Crystal & Space group & Case & Functional & Remark & Result & observed \\
\hline
Cd2InAlO5 & P63/mmc & - & LDA & doubtful: it includes the strain energy of another functional's geometry & ΔEf -1.86 eV per atom & - \\
SnSi5Ge6 & Pmm2 & +0.75% uniaxial strain along [010] & PBE0@PBE & doubtful: the step to a band edge, which was taken from another method's bands, may not hold here & theoretical minimum direct band gap 1.396 eV & - \\
WMo3O12 & Pm & +1% biaxial strain in the (001) plane & LDA & - & harmonic average of the effective mass of holes over crystal directions 1.717 m_0 & - \\
ZrHfO4 & P-4m2 & at 12 GPa & GGA-PBE & - & harmonic average of the effective mass of holes over crystal directions 1.136 m_0 & - \\
ScAlN2 & I41/amd & - & PET-OMat-S (machine-learned potential) & - & relative energy vs. the P-3m1 polymorph 35.93 meV atom⁻¹ & - \\
Ga4P2AsSb & Amm2 & +3% uniaxial strain along [100] & SevenNet-0 (machine-learned potential) & - & volume 23.6 Å³/atom & - \\
CdMnTe2 & Cm & +3% uniaxial strain along [100] & GGA-PBE & - & total magnetic moment per atom 0.00 μB/atom & - \\
MoAl & Cmmm & on the lattice of TaAl & GGA-PBE & - & near-Fermi-level density of states (DOS, window half-width ≈ 0.2 eV) 0.902 states/eV per atom; mean magnitude of the group velocity on the Fermi surface 5.254 10⁵ m/s & - \\
In3Al2N5 & Imm2 & - & GGA-PBE & - & theoretical band-gap energy 0.77 eV & Al0.40In0.60N (alloy, P63mc): optical gap 2.3 eV (film, 298 K, apparent gap, high residual carrier concentration, optical transmittance) \\
Cu2InGaO4 & P-3m1 & - & GGA-PBE & - & B0 130 GPa & - \\
HfZr2TaMo2 & Imm2 & -1.5% biaxial strain in the (001) plane & GGA-PBEsol & - & first-shell Zr bond distance (max.) 3.244 Å; strain perpendicular to the (001) plane 1.744 % & - \\
ThO2 (thorium dioxide) & Pnma & - & HSEsol & - & theoretical minimum direct band gap 4.962 eV & ThO2 (Fm-3m): band gap 5.5 eV (approximate) \\
R8 silicon & - & - & r²SCAN & - & volume 18.2 Å³/atom & Si (Fd-3m): volume 20.02 Å³/atom (298 K, diffraction) \\
hexagonal tungsten disilicide & - & - & B3LYP & - & theoretical band-gap energy 0.89 eV & WSi2 (hexagonal, P6222): band gap 0.4 eV (film, from temperature dependence of resistivity, resistivity versus temperature) \\
NaLiTaNbO6 & R3 & +3.6% uniaxial strain along [0001], other dimensions held & MACE-MPA-0+D3(BJ) (machine-learned potential) & - & energy difference ΔE with respect to the unstrained lattice 4.701 meV atom⁻¹; σ_uniaxial (tensile > 0) 3.077 GPa & - \\
TaAg3 & Pm-3m & on the lattice of TaIr3 & PET-MAD-S 1.6 (machine-learned potential) & - & lowest zone-center optical phonon frequency (negative if imaginary) 128.3 cm⁻¹ & - \\
ZnCuSn2O6 & Cm & - & MACE-MPA-0+D3(BJ) (machine-learned potential) & doubtful: it relaxed to a cell whose proportions differ from the given one's by over 8% & lowest zone-center optical phonon frequency (negative if imaginary) 88.98 cm⁻¹ & - \\
HfWTi2O8 & Cmmm & -1% uniaxial strain along [100] & HSEsol & - & largest on-site spin moment 0.586 μB & - \\
coesite (silica) & C2/c & -1.5% biaxial strain in the (001) plane & Vashishta (force field) & - & lowest zone-center optical phonon frequency (negative if imaginary) 72.81 cm⁻¹ & - \\
Hf3TaC4 & Pm-3m & - & r²SCAN & - & near-Fermi-level density of states (DOS, window half-width ≈ 0.2 eV) 0.161 states/eV per atom; VRH shear modulus G 212.5 GPa; polycrystalline Young's modulus (Hill) 507.7 GPa; elastic stiffness coefficient c11 576.1 GPa; elastic stiffness coefficient c12 127.9 GPa; elastic stiffness coefficient c44 205.1 GPa & - \\
Pb2ZrTiO6 & Imm2 & +1.5% shear strain between [001] and [010] & r²SCAN & - & average nearest-neighbor distance ⟨dNN⟩ 2.047 Å; minimum distance from O to its nearest neighbors 1.883 Å; first-shell O bond distance (max.) 2.144 Å & - \\
face-centered cubic rhodium & - & - & r²SCAN & - & B0 285 GPa & bulk modulus 270.4 GPa (298 K, isothermal) \\
graphite (carbon) & P63/mmc & +1.12% shear strain between [1-100] and [11-20] & rVV10 & - & energy difference ΔE with respect to the unstrained lattice 1.488 meV atom⁻¹; σ_shear 4.784 GPa & - \\
Pb2P2S7 & C2 & +1% uniaxial strain along [001], other dimensions held & mBJ & - & theoretical minimum direct band gap 2.758 eV & - \\